crystal; space group; system; method; result; measured
B2 AuZn; Pm-3m; -; PBEsol; electronic density of states near the Fermi level (within about 0.4 eV) 0.242 states/eV per atom; -
MgCdSe2; R3m; (11-20) surface, 4.3 Å film; WC; E_vac − E_VBM 6.09 eV; -
Cu2TlTe2; I4/mmm; -; r2SCAN; electronic density of states near the Fermi level (within about 0.2 eV) 0.336 states/eV per atom; -
In₃P₂Sb; P3m1; Bi replacing Sb (Bi_Sb), 1 in 4; PET-OMat-S (machine-learned potential); substitution energy E_sub 0.43 eV; -
Ir2PtNiSi4; Pm; Ru substituting for Ir (next to 2 Ir, 2 Ni and 6 Si), 1 in 8; PET-OMAD-S (machine-learned potential); substitution energy E_sub 0.29 eV; -
molybdenum mononitride (MoN); P6₃/mmc; -; LDA; mean atomic volume 9.7 A^3/atom; MoN (P63mc): volume 10.01 Å³/atom (diffraction)
Hf₂ZrS₅Se; P3m1; -; r2SCAN+D3(BJ); formation energy -1.83 eV atom⁻¹; -
MgAgAs-type ScAuSn; -; -; PBEsol; K0 102 GPa; -